Simulation summary

[BLYP] β-Na2S2 (P63/mmc): computed least direct gap = 1.11 eV
[B3LYP] orthorhombic silver chromate: volume = 15 Å³/atom; vs experimental value: volume 13.99 Å³/atom (diffraction)